Computed values

cubic CaCuH3 [Pm-3m]; DFT (PBEsol) (remark: without LO-TO splitting); highest phonon wavenumber at q = 0 (without LO–TO splitting): 1213 cm-1
AgPbN [P63mc]; PET-OMat-S (machine-learned potential) (remark: without LO-TO splitting); highest phonon wavenumber at q = 0 (without LO–TO splitting): 388 cm-1
hexagonal ordered WSe0.5Te1.5 [P-6m2]; DFT (LDA) (remark: without LO-TO splitting); highest phonon wavenumber at q = 0 (without LO–TO splitting): 279 cm-1
cubic ordered Sn0.25Si0.75C [P-43m], +1% [111] uniaxial strain, lateral dimensions fixed; PET-MAD-S 1.6 (machine-learned potential) (remark: without LO-TO splitting); highest phonon wavenumber at q = 0 (without LO–TO splitting): 824 cm-1
tetragonal RbCdSb [P4/nmm]; DFT (LDA) (remark: without LO-TO splitting); highest phonon wavenumber at q = 0 (without LO–TO splitting): 151 cm-1
cubic lutetium dihydride, (001) plane strained biaxially by -1%; PET-OMat-S (machine-learned potential) (remark: without LO-TO splitting); highest phonon wavenumber at q = 0 (without LO–TO splitting): 1196 cm-1 [measured: unstrained LuH2 (Fm-3m): highest zone-centre phonon = 1200 cm⁻¹ (powder, Raman spectroscopy)]
hexagonal AgIn [P-6m2], (0001) plane strained biaxially by +3%; DFT (PBEsol) (remark: without LO-TO splitting); highest phonon wavenumber at q = 0 (without LO–TO splitting): 153 cm-1
alpha-copper(I) tetrachloroaluminate; DFT (PBEsol) (remark: without LO-TO splitting); highest phonon wavenumber at q = 0 (without LO–TO splitting): 500 cm-1
CuAu-ordered Ga0.5Al0.5As [P-4m2], (001) plane strained biaxially by +1%; PET-OMat-S (machine-learned potential) (remark: without LO-TO splitting); highest phonon wavenumber at q = 0 (without LO–TO splitting): 352 cm-1
rhombohedral ordered EuIn0.5Al1.5 [R-3m]; MACE-MPA-0 (machine-learned potential) (remark: without LO-TO splitting); highest phonon wavenumber at q = 0 (without LO–TO splitting): 262 cm-1
orthorhombic Mn2CrCo [Pmm2]; MEAM (force field) (remark: without LO-TO splitting); highest phonon wavenumber at q = 0 (without LO–TO splitting): 236 cm-1
Cd4SSeTe2 [Pm]; Stillinger-Weber (force field) (remark: without LO-TO splitting); highest phonon wavenumber at q = 0 (without LO–TO splitting): 339 cm-1
rhombohedral ordered ZnSe0.5Te0.5 [R3m]; DFT (PBE) (remark: without LO-TO splitting); highest phonon wavenumber at q = 0 (without LO–TO splitting): 199 cm-1
Al5P3As2 [R3m]; GFN1-xTB (tight binding) (remark: without LO-TO splitting); highest phonon wavenumber at q = 0 (without LO–TO splitting): 426 cm-1
β-nickel monoaluminide, uniaxial strain ∥ [001]: +1.2%; DFT (PBE) (remark: without LO-TO splitting); highest phonon wavenumber at q = 0 (without LO–TO splitting): 297 cm-1
2H-gallium antimonide; DFT (PBE) (remark: without LO-TO splitting); highest phonon wavenumber at q = 0 (without LO–TO splitting): 213 cm-1 [measured: GaSb (zinc blende, F-43m): highest zone-centre phonon = 225.6 cm⁻¹ (Raman scattering)]
C (carbon), 2D sheet, +4% in-plane uniaxial strain perpendicular to the shortest lattice vector; LCBOP (force field) (remark: without LO-TO splitting); highest phonon wavenumber at q = 0 (without LO–TO splitting): 1494 cm-1
LiAg2Sb [Fm-3m]; MACE-MPA-0 (machine-learned potential) (remark: without LO-TO splitting); highest phonon wavenumber at q = 0 (without LO–TO splitting): 239 cm-1
rhombohedral SiC (silicon carbide) [R-3m]; GFN1-xTB (tight binding) (remark: without LO-TO splitting); highest phonon wavenumber at q = 0 (without LO–TO splitting): 835 cm-1 [measured: SiC (3C (zinc blende), F-43m): highest zone-centre phonon = 797.5 cm⁻¹ (292 K, FTIR reflectance)]
rhombohedral ordered In0.5Ga0.5S [R3m]; PBE+D3(BJ) (remark: without LO-TO splitting); highest phonon wavenumber at q = 0 (without LO–TO splitting): 323 cm-1
orthorhombic ordered PbS0.75Se0.25 [Cmmm], under biaxial strain of +3% in the (001) plane, other dimensions fixed; DFT (PBE) (remark: without LO-TO splitting); highest phonon wavenumber at q = 0 (without LO–TO splitting): 198 cm-1
rhombohedral Zn2PBr [R3m], (0001) plane strained biaxially by -1%; PET-MAD-S 1.6+D3(BJ) (machine-learned potential) (remark: without LO-TO splitting); highest phonon wavenumber at q = 0 (without LO–TO splitting): 387 cm-1
cubic zirconium dioxide, at 6 GPa; DFT (PBE) (remark: without LO-TO splitting); highest phonon wavenumber at q = 0 (without LO–TO splitting): 569 cm-1 [measured: ZrO2 (monoclinic, P21/c) at ambient pressure: highest zone-centre phonon = 753 cm⁻¹ (powder, Raman spectroscopy)]
hexagonal TiTaSi2 [P-6m2], uniaxial strain ∥ [001]: +1.2%; DFT (PBEsol) (remark: without LO-TO splitting); highest phonon wavenumber at q = 0 (without LO–TO splitting): 416 cm-1